Computed values

CsInSn₂Se₆ (space group #1) | DFT-r2SCAN | magnetic moment per atom: 0.0 μ_B/atom
Sr₂CoO₄ (space group #40), pH: 7 | a Pourbaix diagram (r²SCAN+U, with tabulated energies of ions and oxides) | Gibbs free energy relative to the stable Pourbaix phases at 1.23 V and pH 7: 0.54 eV atom⁻¹ | fraction of atoms, not counting oxygen and hydrogen, that pass into solution or the gas phase at pH 7 and a potential of 1.23 V: 67 % | volume ratio of oxygen-containing solid products to the parent phase at pH 7 and 1.23 V: 0.3
LiTbAs (space group #129) | DFT-PBE | mass density: 6.70 g/cc | ΔE vs. competing phases: 8 meV per atom | total DOS at the Fermi energy: 0.63 per eV per atom
CaFeF₆ (space group #132) | r²SCAN+U | largest local moment: 3.25 Bohr magnetons | μ_0M_s: 0.00 T | magnetic energy difference ΔE = E_other − EFM (lowest-energy other order): -2 meV per magnetic atom
Cs₂CaHfTe₄ (space group #121) | r²SCAN+rVV10 | mass density: 5.01 g/cc | ΔE vs. competing phases: 100 meV per atom | cohesive energy (E_coh): 3.86 eV atom⁻¹
RbFe₂F₆ (space group #74) | DFT-r2SCAN | mass density: 3.68 g/cc | cohesive energy (E_coh): 4.40 eV atom⁻¹ | total DOS at the Fermi energy: 0.64 per eV per atom
BeCo2S4 (space group Fd-3m) | DFT-PBE | formation energy: -0.6 eV atom⁻¹
CuNi₂O₃ (space group #12) | r²SCAN+U | mass density: 6.70 g/cc
NaVSi₂O₆ (space group #15) | r²SCAN+U | calculated bandgap: 1.8 eV
Li₂TiP₂ (space group #164) | DFT-r2SCAN | average volume per atom: 15 Å³/atom
Sr₂NdFe₃O₉ (space group #165) | r²SCAN+U (remark: 4f moments left out) | largest local moment: 3.75 Bohr magnetons | μ_0M_s: 0.00 T | magnetic energy difference ΔE = E_other − EFM (lowest-energy other order): -26 meV per magnetic atom
CaLu₂Ag₂S₅ (space group #12) | DFT-r2SCAN | mass density: 6.02 g/cc | ΔE vs. competing phases: 37 meV per atom | cohesive energy (E_coh): 4.79 eV atom⁻¹
NiFe₂F₆ (space group #1) | r²SCAN+U | average volume per atom: 13 Å³/atom
Ag₂CuVTe₄ (space group #111) | DFT-r2SCAN | average volume per atom: 30 Å³/atom
Cs₂Te (space group #189) | DFT-r2SCAN | average volume per atom: 53 Å³/atom
vesignieite (BaCu₃V₂O₈(OH)₂) (space group #12) | DFT-r2SCAN | largest local moment: 0.68 Bohr magnetons | μ_0M_s: 0.00 T | magnetic energy difference ΔE = E_other − EFM (lowest-energy other order): -13 meV per magnetic atom